r2SCAN+D3(BJ)-ATM gives a neutral cadmium antisite on the zinc site (site 2 of 2) in monoclinic CdSnZn2O4 in Pm (32-atom simulation cell) (remark: doubtful: a label or description may not fit the structure that was computed) a calculated widest gap near the Fermi level of 0.822 eV and a calculated gap between filled and empty levels of 0.822 eV.

r2SCANh gives monoclinic NaC2O2 in P21/c a calculated widest gap near the Fermi level of 3.821 eV and a calculated gap between filled and empty levels of 3.821 eV.

DFT-HSE06 predicts that sulfur at the arsenic position (site 4 of 4) in triclinic ordered AlP0.5As0.5 in P1 (sublattice concentration 1/8) has a calculated widest gap near the Fermi level of 2.124 eV and a calculated gap between filled and empty levels of 0.000 eV.

DFT-HSE06 predicts that H2InAsO5 in P-1 has a calculated widest gap near the Fermi level of 4.423 eV and a calculated gap between filled and empty levels of 4.423 eV.

DFT-HSE06 predicts that zirconium at the mercury position in cinnabar-type HgSe (sublattice concentration 1/12) has a calculated widest gap near the Fermi level of 0.247 eV and a calculated gap between filled and empty levels of 0.021 eV. In experiments on undoped HgSe (F-43m), the band gap is 0.0 eV (zero-gap material).

GW (G₀W₀@r2SCAN) gives a neutral yttrium antisite on the lithium site in tetragonal LiYF4 in I41/a (24-atom simulation cell) a calculated widest gap near the Fermi level of 6.718 eV and a calculated gap between filled and empty levels of 3.571 eV. Experiment gives undoped LiYF4 (scheelite, I41/a) a band gap of 10.0 eV.

vdW-DF3-opt2 gives germanium at the gallium position (site 2 of 2) in tetragonal ordered Ga0.6Al0.4As in I-4m2 (sublattice concentration 1/9) a calculated widest gap near the Fermi level of 0.601 eV and a calculated gap between filled and empty levels of 0.000 eV. Experimentally, Ga0.6Al0.4As (alloy, F-43m) has a band gap of 1.92 eV (film, 296 K, band-edge photoluminescence peak energy, composition by AES).

DFT-HSE06 gives lead at the indium position in rhombohedral ScInS2 in R-3m (sublattice concentration 1/7) (remark: doubtful: the cells may differ in a second way, such as a distortion that only some of them made, so their differences needn't come from the stated change) a calculated widest gap near the Fermi level of 0.732 eV.

TASK predicts that cadmium at the silicon position in trigonal InSiTe3 in P-31m (sublattice concentration 1/6) has a calculated widest gap near the Fermi level of 0.425 eV and a calculated gap between filled and empty levels of 0.000 eV.

r2SCANh gives lead at the gallium position (site 2 of 2) in orthorhombic BaGa4O7 in Pmn21 (sublattice concentration 1/16) (remark: doubtful) a calculated widest gap near the Fermi level of 1.570 eV.

DFT-HSE06 gives monoclinic CsAuI4O12 in C2 a calculated widest gap near the Fermi level of 3.743 eV and a calculated gap between filled and empty levels of 3.743 eV. When CsAuI4O12 (C2) is measured, the band gap is 2.6 eV.

DFT-HSE06 gives selenium at the oxygen position (6-fold site) in A-type Y2O3 in P-3m1 (sublattice concentration 1/27) a calculated widest gap near the Fermi level of 4.931 eV and a calculated gap between filled and empty levels of 4.931 eV. In the lab, undoped Y2O3 (Ia-3) shows a band gap of 5.6 eV (approximate value).

DFT-r2SCAN gives Cr substituting for Ta in Ta2O5 in Cmmm (1 in 8) a calculated widest gap near the Fermi level of 1.188 eV and a calculated gap between filled and empty levels of 1.188 eV. Measurements on undoped Ta2O5 (phase not stated) find a band gap of 3.9 eV.

M11 predicts that a neutral zirconium vacancy in monoclinic ZrBr2I2 in C2/c (30-atom simulation cell) (remark: doubtful) has a calculated widest gap near the Fermi level of 5.705 eV.

LAK gives a neutral aluminum antisite on the gallium site (site 1 of 2) in monoclinic InGa3Al4As8 in C2 (32-atom simulation cell) a calculated widest gap near the Fermi level of 1.654 eV and a calculated gap between filled and empty levels of 1.654 eV.

DFT-HSE06 predicts that Ga substituting for Al in In3AlPAs3 in Pmm2 (1 in 4) has a calculated widest gap near the Fermi level of 0.943 eV and a calculated gap between filled and empty levels of 0.943 eV.

DFT-r2SCAN predicts that In2CrTeO8 in Cmmm (remark: doubtful) has a calculated widest gap near the Fermi level of 0.465 eV.

evGW0@r2SCAN predicts that arsenic at the molybdenum position in orthorhombic MoO3 (25% As doping) has a calculated widest gap near the Fermi level of 1.823 eV and a calculated gap between filled and empty levels of 1.823 eV. As measured, undoped MoO3 (orthorhombic layered, Pnma) has a band gap of 3.0 eV.

DFT-HSE06 predicts that alpha-Sb2Te3 has a calculated widest gap near the Fermi level of 0.524 eV and a calculated gap between filled and empty levels of 0.524 eV. Experiment gives it a band gap of 0.2 eV (layered quintuple-layer structure, scanning tunneling spectroscopy).

DFT-PBEsol predicts that sulfur at the phosphorus position (site 4 of 6) in β-OsP4 (sublattice concentration 1/36) (remark: doubtful: the cell isn't fully relaxed) has a calculated widest gap near the Fermi level of 0.592 eV and a calculated gap between filled and empty levels of 0.093 eV. When undoped OsP4 (h, triclinic, P-1) is measured, the band gap is 0.6 eV (powder, 450 to 500 K, thermal gap, twice the resistivity activation energy, resistivity vs temperature).

DD-r2SCANH gives indium at the tin position (site 1 of 2) in monoclinic CdSnO2 in P21/m (sublattice concentration 1/8) a calculated widest gap near the Fermi level of 1.199 eV, a calculated gap between filled and empty levels of 1.199 eV, a net spin moment of the cell of 1 μB and a largest spin moment on one atom of 0.075 μB.

DD-RSH-CAM gives a neutral oxygen interstitial in triclinic LaTl5S4 in P-1 (30-atom simulation cell) a calculated widest gap near the Fermi level of 1.834 eV and a calculated gap between filled and empty levels of 1.834 eV.

HISS gives rubidium at the cesium position in hexagonal CsCaAt3 in P63/mmc (sublattice concentration 1/6) a calculated widest gap near the Fermi level of 3.810 eV and a calculated gap between filled and empty levels of 3.810 eV.

PBE0 gives orthorhombic Rb2PdCl3I in Amm2 (remark: doubtful) a calculated widest gap near the Fermi level of 3.032 eV.